r2SCAN meta-GGA gives tetragonal MgHg4STe4 [No. 119] (-1.5% (001) biaxial strain) (remark: without LO-TO splitting) an ω_max(Γ) of 277 cm⁻¹.

r2SCAN meta-GGA gives Sc4AlGa3 [Cm] (at 20 GPa) (remark: without LO-TO splitting) an ω_max(Γ) of 419 cm⁻¹.

CHGNet 0.3.0 (machine-learned potential) gives Fe2Sb2O7 [C2/m] (remark: not the ground state; doubtful: it relaxed to a cell whose proportions differ from the given one's by over 8%; without LO-TO splitting) an ω_max(Γ) of 775 cm⁻¹.

r2SCAN+D3(BJ) predicts that trigonal HfSeTe [No. 156] (remark: without LO-TO splitting) has an ω_max(Γ) of 214 cm⁻¹.

HSE06 hybrid DFT gives cubic BeO2 [No. 205] (remark: without LO-TO splitting) an ω_max(Γ) of 1050 cm⁻¹.

HSE06 hybrid DFT gives hexagonal YCu2Si [No. 194] (remark: without LO-TO splitting) an ω_max(Γ) of 318 cm⁻¹.

PET-OMAD-S (machine-learned potential) predicts that monoclinic GaAl3As2PSb [No. 6] (-1% (001) biaxial strain) (remark: without LO-TO splitting) has an ω_max(Γ) of 401 cm⁻¹.

r2SCAN meta-GGA predicts that cubic ZrMoZn4 [No. 216] (-0.5% (111) biaxial strain) (remark: without LO-TO splitting) has an ω_max(Γ) of 325 cm⁻¹.

DFT (PBEsol) predicts that orthorhombic HfPbO4 [No. 47] (remark: without LO-TO splitting) has an ω_max(Γ) of 713 cm⁻¹.

rVV10 gives InSe [C2/m] (-0.75% biaxial strain in the (100) plane) (remark: doubtful: it relaxed to a cell whose proportions differ from the given one's by over 8%; without LO-TO splitting) an ω_max(Γ) of 201 cm⁻¹. In the lab, unstrained InSe (gamma (layered), R3m) shows a highest zone-centre phonon of 227 cm⁻¹ (Raman).

EAM (force field) predicts that Ti3Mo5 [Cmmm] (remark: without LO-TO splitting) has an ω_max(Γ) of 304 cm⁻¹.

HSE06+D3 gives monoclinic B2Cl3I3 [No. 6] (at 4.5 GPa) (remark: without LO-TO splitting) an ω_max(Γ) of 945 cm⁻¹.

DFT-LDA gives trigonal SnSb4Te7 [No. 164] (remark: without LO-TO splitting) an ω_max(Γ) of 167 cm⁻¹.

DFT (PBEsol) gives monoclinic Mg2Cd2STe3 [No. 8] (at 0.5 GPa) (remark: without LO-TO splitting) an ω_max(Γ) of 298 cm⁻¹.

PBEsol+D3(BJ) gives hexagonal BCl3 [No. 176] (remark: without LO-TO splitting) an ω_max(Γ) of 927 cm⁻¹.

PET-OMAD-S (machine-learned potential) gives K2TiNbO6 [Fm-3m] (remark: without LO-TO splitting) an ω_max(Γ) of 814 cm⁻¹.

DFT (PBEsol) gives fergusonite LuNbO4 [C2/c] (+1.6% uniaxial strain along [100]) (remark: without LO-TO splitting) an ω_max(Γ) of 791 cm⁻¹.

HSE06 hybrid DFT predicts that tetragonal Sc2PdRh [No. 123] (remark: without LO-TO splitting) has an ω_max(Γ) of 291 cm⁻¹.

r2SCAN meta-GGA gives orthorhombic SrSn4Se5 [No. 71] (-3% axial strain along [010] at fixed cross-section) (remark: without LO-TO splitting) an ω_max(Γ) of 214 cm⁻¹.

DFT (PBEsol) gives cubic NiAlGe [No. 216] (+0.8% [110] uniaxial strain) (remark: without LO-TO splitting) an ω_max(Γ) of 294 cm⁻¹.

PET-OMat-S (machine-learned potential) gives tetragonal CsRbLi2Te2 [No. 99] (remark: without LO-TO splitting) an ω_max(Γ) of 300 cm⁻¹.

PET-MAD-S 1.6+D3(BJ) (machine-learned potential) gives ScHBrI [P63mc] (remark: without LO-TO splitting) an ω_max(Γ) of 927 cm⁻¹.

DFT (PBEsol) predicts that tetragonal NaCa3Zn2 [No. 99] (remark: without LO-TO splitting) has an ω_max(Γ) of 174 cm⁻¹.

PET-OMat-S+D3(BJ) (machine-learned potential) predicts that orthorhombic Hg4S2SeTe [No. 38] (using the Cd4S2SeTe cell parameters) (remark: without LO-TO splitting) has an ω_max(Γ) of 255 cm⁻¹.